When copper(II) phosphate (space group P-1) is calculated with r2SCAN+rVV10, the mean atomic volume is 11 Å³ per atom. Measurements on it find a volume of 10.82 Å³/atom (diffraction).
When PdPt2Au (space group P2/m) is calculated with DFT-r2SCAN, the mean atomic volume is 16 Å³ per atom.
When silicon monotelluride (space group Cmc2_1) is calculated with r2SCAN+rVV10, the mean atomic volume is 29 Å³ per atom.
We ran DFT-HSE06 on CdBeSe2 (space group Pna2_1) and found that its mean atomic volume is 22 Å³ per atom.
When KSr2Be2(BC4O12)(CO3)2 (space group C2) is calculated with DFT-r2SCAN, the mean atomic volume is 12 Å³ per atom.
When W4Ge3 (space group P4/mmm) is calculated with DFT-r2SCAN, the mean atomic volume is 15 Å³ per atom.
We ran r2SCAN+U+rVV10 on Ti2SnO4 (space group I4_1/a) and found that its mean atomic volume is 13 Å³ per atom.
When iron oxyfluoride (space group P6_3/mmc) is calculated with r2SCAN+U, the mean atomic volume is 12 Å³ per atom.
We ran r2SCAN+U on Mn2Fe4O9 (space group C2/c) and found that its mean atomic volume is 10 Å³ per atom.
When CoPd2ZrO6 (space group P1) is calculated with DFT-r2SCAN, the mean atomic volume is 11 Å³ per atom.
When LaZnS3 (space group P2_1/c) (spin-unpolarized) is calculated with r2SCAN+rVV10, the mean atomic volume is 21 Å³ per atom.
We ran DFT-r2SCAN on LuSc3O6 (space group R3) and found that its mean atomic volume is 12 Å³ per atom.
We ran DFT-r2SCAN on CaZrSi (space group P4/nmm) and found that its mean atomic volume is 25 Å³ per atom.
When CuZnV2O6 (space group P1) is calculated with r2SCAN+U, the mean atomic volume is 10 Å³ per atom.
We ran DFT-r2SCAN on TiMn2Pd2 (space group Immm) and found that its mean atomic volume is 15 Å³ per atom.
When WMnB (space group Cmcm) is calculated with DFT-r2SCAN, the mean atomic volume is 11 Å³ per atom.
When Fe2Co3Sn (space group C2/m) is calculated with DFT-r2SCAN, the mean atomic volume is 13 Å³ per atom.
When Au2Ga2SiO4 (space group P1) is calculated with DFT-r2SCAN, the mean atomic volume is 14 Å³ per atom.
When Ti4NiBe3 (space group Im-3m) is calculated with DFT-r2SCAN, the mean atomic volume is 13 Å³ per atom.
When CrNbO5 (space group Pnma) is calculated with r2SCAN+U+rVV10, the mean atomic volume is 16 Å³ per atom.
When YRhZnSi (space group P4/nmm) is calculated with DFT-r2SCAN, the mean atomic volume is 20 Å³ per atom.
When ZrNiCu2 (space group C2/m) is calculated with DFT-r2SCAN, the mean atomic volume is 14 Å³ per atom.
When Co2CuGe2 (space group Pmma) is calculated with DFT-r2SCAN, the mean atomic volume is 13 Å³ per atom.
When CuSiO (space group C2) is calculated with DFT-r2SCAN, the mean atomic volume is 13 Å³ per atom.
We ran DFT-r2SCAN on hollandite TiO2 (space group I4/m) and found that its mean atomic volume is 13 Å³ per atom. In experiments on TiO2 (P42/mnm), the volume is 10.41 Å³/atom (diffraction).
We ran DFT-HSE06 on NaCaBiO4 (space group Imma) and found that its mean atomic volume is 16 Å³ per atom.
When Cs5Ca10Br2Cl2F21 (space group C2) is calculated with DFT-PBEsol, the mean atomic volume is 18 Å³ per atom.
We ran r2SCAN+rVV10 on Rb8Cu3Pd9S16 (space group P2/m) and found that its mean atomic volume is 24 Å³ per atom.
When Al2Ti3O5 (space group P-1) is calculated with r2SCAN+U, the mean atomic volume is 11 Å³ per atom.
When Fe3O4 (space group P41) is calculated with r2SCAN+U, the mean atomic volume is 11 Å³ per atom. In the lab, Fe3O4 (Fd-3m) shows a volume of 10.53 Å³/atom (8 K, diffraction).
When Sc2IrO6 (space group P-31m) is calculated with r2SCANh, the mean atomic volume is 11 Å³ per atom.
When MgHfTi2C2 (space group P6_3/mmc) is calculated with DFT-r2SCAN, the mean atomic volume is 15 Å³ per atom.